1. titanium selenide (Ti$_5$Se$_4$) (I4/m, no. 87): HSE06 hybrid DFT density of states within about 0.2 eV of the Fermi energy 0.530 states/eV per atom
2. barium manganese germanide (BaMn$_2$Ge$_2$) (I4/mmm, no. 139), +2% biaxial strain in the (001) plane: WC density of states within about 0.2 eV of the Fermi energy 0.693 states/eV per atom, spin polarisation in the vicinity of the Fermi level -30.96 %, highest spin magnetic moment among all atomic sites 2.305 μ_B [lab value: unstrained BaMn2Ge2 (I4/mmm): ordered moment 3.6 μB (for Mn, 2 K, neutron diffraction)]
3. vanadium molybdenum telluride (V$_2$MoTe$_6$) (C2/m, no. 12), +1.5% uniaxial strain along [100]: rVV10 density of states within about 0.2 eV of the Fermi energy 0.447 states/eV per atom, total energy per atom referenced to zero strain 0.426 meV atom⁻¹, stress along the uniaxial loading direction (positive for tension) 0.379 GPa
4. Ni7Pd2 (P-31m): optB88-vdW density of states within about 0.2 eV of the Fermi energy 1.673 states/eV per atom, spin polarisation in the vicinity of the Fermi level -79.00 %, highest spin magnetic moment among all atomic sites 0.677 μ_B
5. intermetallic Zr$_2$AuAl (I4/mmm, no. 139): LAK density of states within about 0.2 eV of the Fermi energy 0.881 states/eV per atom, avg. Fermi velocity v$_F$ 3.929 10⁵ m/s
6. Ga$_3$AlBSb$_5$ (R3m, no. 160): DFT-LDA density of states within about 0.2 eV of the Fermi energy 0.030 states/eV per atom
7. intermetallic HfTaAg (P4/nmm, no. 129): r2SCAN-L density of states within about 0.2 eV of the Fermi energy 0.830 states/eV per atom
8. intermetallic Pt$_2$Ag (I4/mmm, no. 139): DFT-LDA density of states within about 0.2 eV of the Fermi energy 1.172 states/eV per atom, avg. Fermi velocity v$_F$ 3.386 10⁵ m/s
9. intermetallic Mg$_2$Co$_2$Ga$_3$ (C2/m, no. 12): MVS density of states within about 0.2 eV of the Fermi energy 0.548 states/eV per atom
10. intermetallic Ti$_2$Ta$_3$Nb$_3$ (Immm, no. 71): DFT-LDA density of states within about 0.2 eV of the Fermi energy 1.514 states/eV per atom
11. intermetallic TaMo$_2$W$_3$Al$_2$ (C2, no. 5), -0.5% biaxial strain in the (001) plane: rev-vdW-DF2 density of states within about 0.2 eV of the Fermi energy 0.307 states/eV per atom
12. AuCu$_2$AsSe$_4$ (P-42m, no. 111): HSE12s density of states within about 0.2 eV of the Fermi energy 0.484 states/eV per atom
13. titanium molybdenum rhenium selenide (TiMoReSe$_6$) (Cm, no. 8), -3.6% biaxial strain in the (010) plane, other dimensions held: rev-vdW-DF2 density of states within about 0.2 eV of the Fermi energy 0.286 states/eV per atom, total energy per atom referenced to zero strain 23.35 meV atom⁻¹, average in-plane stress (tensile positive) -5.466 GPa
14. HgSnSeTe (Amm2, no. 38): rVV10 density of states within about 0.2 eV of the Fermi energy 0.428 states/eV per atom, avg. Fermi velocity v$_F$ 8.541 10⁵ m/s
15. lanthanum gold silver silicide (La$_2$AuAgSi$_2$) (P-6m2, no. 187): r2SCAN meta-GGA density of states within about 0.2 eV of the Fermi energy 0.428 states/eV per atom
16. barium lutetium tungsten oxide (Ba$_2$LuWO$_6$) (C2/m, no. 12), on the lattice of Ca2LuWO6: HSE06 hybrid DFT density of states within about 0.2 eV of the Fermi energy 0.171 states/eV per atom
17. La4Se3 (R-3m): vdW-DF density of states within about 0.2 eV of the Fermi energy 1.186 states/eV per atom
18. strontium palladium arsenide (Sr$_2$Pd$_4$As$_3$) (I-4m2, no. 119), at 6 GPa: LDA+SOC density of states within about 0.2 eV of the Fermi energy 0.485 states/eV per atom
19. intermetallic Mn$_2$CoMg (F-43m, no. 216): SOGGA (remark: not the ground state) density of states within about 0.2 eV of the Fermi energy 0.731 states/eV per atom, avg. Fermi velocity v$_F$ 1.518 10⁵ m/s, spin polarisation in the vicinity of the Fermi level 22.91 %, polycrystalline shear modulus in the Voigt-Reuss-Hill approximation 30.76 GPa, Hill-averaged Young's modulus 85.63 GPa, elastic modulus C$_{11}$ 144.6 GPa
20. hcp cobalt, -2.4% uniaxial strain along [1-100], other dimensions held: GGA-PBEsol density of states within about 0.2 eV of the Fermi energy 0.851 states/eV per atom, spin polarisation in the vicinity of the Fermi level -61.06 %, highest spin magnetic moment among all atomic sites 1.543 μ_B, total energy per atom referenced to zero strain 8.743 meV atom⁻¹, stress along the uniaxial loading direction (positive for tension) -11.30 GPa [lab value: unstrained Co (P63/mmc): ordered moment 1.71 μB (powder, for Co)]
21. Ti2Ni2Au (P4/mbm): AM05 density of states within about 0.2 eV of the Fermi energy 0.634 states/eV per atom
22. vanadium rhenium silicide (V$_3$Re$_4$Si) (Pmmm, no. 47): DFT-LDA density of states within about 0.2 eV of the Fermi energy 0.551 states/eV per atom
23. Al (Pa-3): DFT-LDA (remark: doubtful) density of states within about 0.2 eV of the Fermi energy 0.408 states/eV per atom
24. intermetallic Fe$_5$Zn (Cmmm, no. 65): HSE06 hybrid DFT density of states within about 0.2 eV of the Fermi energy 0.391 states/eV per atom, spin polarisation in the vicinity of the Fermi level -39.46 %, highest spin magnetic moment among all atomic sites 3.061 μ_B
25. Gd$_2$C (digadolinium carbide) (R-3m, no. 166), -2% uniaxial strain along [0001]: PBEsol+SOC density of states within about 0.2 eV of the Fermi energy 0.651 states/eV per atom, highest spin magnetic moment among all atomic sites 6.947 μ_B, maximum absolute local orbital moment 0.007 μ_B
26. La2Sc4Sb2S (Cm): HSE12s density of states within about 0.2 eV of the Fermi energy 0.716 states/eV per atom
27. In$_2$B$_2$As$_3$Sb (Fmm2, no. 42), at 1 GPa: GGA-PBEsol density of states within about 0.2 eV of the Fermi energy 0.101 states/eV per atom
28. rock-salt HgSe (Fm-3m), at 3 GPa: r2SCAN meta-GGA density of states within about 0.2 eV of the Fermi energy 0.482 states/eV per atom, avg. Fermi velocity v$_F$ 6.475 10⁵ m/s
29. HfTi2Cu (P4/mmm): MS-PBEl density of states within about 0.2 eV of the Fermi energy 0.945 states/eV per atom, avg. Fermi velocity v$_F$ 2.164 10⁵ m/s
30. intermetallic W$_3$Mo$_3$Ni$_2$ (P4mm, no. 99), +3% shear strain between [001] and [110]: GGA-PBEsol density of states within about 0.2 eV of the Fermi energy 0.809 states/eV per atom, total energy per atom referenced to zero strain 6.200 meV atom⁻¹, shear stress 4.625 GPa
31. intermetallic Mo$_4$Re (I4/m, no. 87): rSCAN density of states within about 0.2 eV of the Fermi energy 0.774 states/eV per atom
32. AlB$_2$N$_2$Sb (Imm2, no. 44), on the lattice of AlB2N2As: HSE06 hybrid DFT density of states within about 0.2 eV of the Fermi energy 0.144 states/eV per atom